DFT results

Calculations on CdPo in F-43m with r2SCAN+rVV10 yield a B_0 of 37 GPa.

Calculations on Ca(OH)2 in P21/c with r²SCAN yield a r2SCAN high-frequency relative permittivity of 2.78.

With r2SCANh, we obtain for lithium silver gallium oxide (LiAg7Ga8O16) in C2/m a computed fundamental gap including spin–orbit effects of 2.11 eV, a density of 6.95 g/cc and a formation energy with respect to competing phases of 39 meV/atom.

With r²SCAN, we obtain for samarium rhodium carbide (SmRh3C) in Pm-3m (remark: 4f moments left out) a net spin moment of 0.00 Bohr magnetons per atom.

With r2SCAN+rVV10, we obtain for thallium telluride (Tl2Te3) in Cc an elastic shear modulus of 8 GPa and a modulus of elasticity of 21 GPa.

With r²SCAN, we obtain for a neutral vacant Ta site in scandium tantalum oxide (ScTaO4) in C2/m (in the tantalum-rich limit) a formation energy of 14.50 eV.

With r2SCAN+rVV10, we obtain for CsVOF3 in Pbam a density of 4.28 g/cc, a formation energy with respect to competing phases of 10 meV/atom and an E_coh of 5.00 eV atom⁻¹.

With r2SCAN+rVV10, we obtain for Cs2PbO2 in P-1 a B_0 of 22 GPa.

In the lab, Al4C3 (R-3m) shows a formation enthalpy of -209 kJ/mol (298 K). Calculations on rhombohedral Al4C3 with HSE yield a ΔE_f of -0.18 eV atom⁻¹.

Calculations on GeVF5 in C2/c with r²SCAN yield a ΔE_f of -2.78 eV atom⁻¹.

With r²SCAN, we obtain for MgGa2GeN4 in I-42m a r2SCAN high-frequency relative permittivity of 5.13.

Measurements on Sr2GaTaO6 (I4/m) find a volume of 12.27 Å³/atom (298 K, diffraction). With r²SCAN, we obtain for strontium gallium tantalum oxide (Sr2GaTaO6) in I4/m a cell volume per atom of 12.3 Å^3/atom.

Calculations on CdAl4Sb4S in R3m with r2SCAN+rVV10 yield a B_0 of 57 GPa.

Calculations on In8Ga7Al16RuO48 in C2 with r²SCAN yield a density of 4.86 g/cc, a formation energy with respect to competing phases of 126 meV/atom and an E_coh of 5.47 eV atom⁻¹.

With r²SCAN, we obtain for brannerite-type MnV2O6 in C2/m a B_0 of 74 GPa.

Calculations on Ta2W5 intermetallic in R-3m with LDA yield a cell volume per atom of 15.8 Å^3/atom.

With r²SCAN, we obtain for ordered Ge0.125Si0.875 in P-43m a density of 2.74 g/cc, a formation energy with respect to competing phases of 5 meV/atom and an E_coh of 4.57 eV atom⁻¹.

Calculations on Mn2CrSbO6 in R3 with r2SCAN+U+rVV10 yield a B_0 of 170 GPa.

With r²SCAN, we obtain for interstitial Si in cubic perovskite SrTaO3 in Pm-3m an interstitial silicon binding energy of -3.10 eV, a V(host + one Si atom) − V(host) of 4.0 Å³ and a net cell magnetic moment change ΔM for one added Si atom of 0.00 μ_B.

When Ag2SeO4 (Fddd) is measured, the formation enthalpy is -420.5 kJ/mol (compiled standard enthalpy of formation). Calculations on Ag2SeO4 in Fddd with HSEsol yield a ΔE_f of -0.50 eV atom⁻¹.

With r2SCAN+rVV10, we obtain for Sc3SbTe3 in P21/m a net spin moment of 0.00 Bohr magnetons per atom.

With r2SCAN+rVV10, we obtain for the (021) surface plane of YbAu3 intermetallic in Pmmn a surface energy σ of 1.16 J m⁻².

With r2SCAN+rVV10, we obtain for calcium zirconium nitride (Ca2ZrN2) in P-3m1 a ΔE_f of -1.41 eV atom⁻¹.

Calculations on the (10-10) surface plane of cerium ruthenium iridium boride (Ce2Ru3Ir3B4) in P6/mmm with r²SCAN yield a surface energy σ of 2.32 J m⁻².